Simulation summary

* tetragonal tungsten disilicide: SCAN lattice constant a 3.198 Å, lattice constant c 7.804 Å [expt.: a = 3.212, c = 7.88 Å (tetragonal)]
* CdCl2-type nickel chloride: revPBE (remark: it relaxed far from the starting structure) electronic permittivity 3.49
* beta-strontium cyanamide: BEEF-vdW energy of formation -0.90 eV per atom [expt.: SrCN2 (phase not stated): formation enthalpy = -72.5 kcal/mol (298 K)]
* YbTe in Fm-3m: DFT-PBEsol (remark: the same as without the splitting, since it is a metal in PBEsol) highest phonon at Γ with LO-TO splitting 125 cm⁻¹ [expt.: zone-centre LO phonon = 145 cm⁻¹ (IR)]
* KAg2SbS4 in I-42m: r2SCAN-L energy of formation -0.47 eV per atom
* YFe₃ in R3̄m: BEEF-vdW lattice constant a 5.165 Å, lattice constant c 24.488 Å [expt.: a = 5.133, c = 24.6 Å (PuNi3 type)]
* CsCl-type ScPt: AM05 volume 17.3 Å³ per atom [expt.: volume = 17.48 Å³/atom (diffraction)]
* InAlP₂ in I4̄2d: PBE0 energy of formation -0.55 eV per atom